First-principles data

Task: estimate the PBE result for Ge₂N₂O [No. 44].
Answer: effective mass of electrons 0.33 mₑ

Task: estimate the r²SCAN+D3(BJ) result for NbMo₃Se₈ [No. 25] ([001] axis strained uniaxially by -1.5%).
Answer: d_max from Nb to its first coordination shell 2.570 angstrom and mean lateral strain ε_lat 0.336 %

Task: estimate the PET-MAD-S 1.6 (machine-learned potential) result for MoSiC₂ [No. 160] (under biaxial strain of -1.2% in the (10-10) plane).
Answer: atomic volume 11.3 Å³ per atom

Q: What does PBEsol give for YMoSi [P4/nmm]?
A: The lowest zone-centre optic mode frequency (negative when imaginary) is 133.1 cm-1.

Task: estimate the PBEsol result for KBr [Pm-3m].
Answer: atomic volume 30.5 Å³ per atom
Experimentally, KBr (Fm-3m) has a volume of 35.94 Å³/atom (diffraction).

Task: estimate the SCAN result for BaZnAsF [No. 129] (remark: doubtful: it includes the strain energy of another functional's geometry).
Answer: formation enthalpy -2.06 eV per atom

Q: What does PBE give for La₂FeAlO₆ [No. 123] (at p = 12 GPa)?
A: The lattice parameter along the a axis is 3.760 angstrom, the lattice parameter c is 7.574 angstrom, the calculated density is 7.082 g cm⁻³ and the avg. NN distance rNN is 2.031 angstrom.

Task: estimate the GFN1-xTB (tight binding) result for B₃P₂As [No. 8].
Answer: G_Hill 134.9 GPa, VRH Young's modulus 315.4 GPa, ν (Hill average) 0.169, HV (empirical estimate) 20.37 GPa, speed of sound (longitudinal, polycrystalline) 9.447 km s⁻¹ and transverse wave speed cT in a polycrystalline solid 5.961 km s⁻¹

Task: estimate the PET-OMat-S (machine-learned potential) result for TbNi₄Si [No. 65] (under biaxial strain of +1% in the (001) plane).
Answer: atomic volume 13.8 Å³ per atom

Task: estimate the PBEsol result for Rb2AgSbCl6 [Fm-3m].
Answer: atomic volume 28.9 Å³ per atom

Task: estimate the PBEsol result for CdB₂HfO₆ [No. 148].
Answer: directionally averaged hole effective mass (harmonic mean) 1.128 mₑ

Q: What does revPBE+D3(BJ) give for CsCl-type rubidium bromide?
A: The atomic volume is 35.9 Å³ per atom.
Measurements on RbBr (Fm-3m) find a volume of 40.65 Å³/atom (diffraction).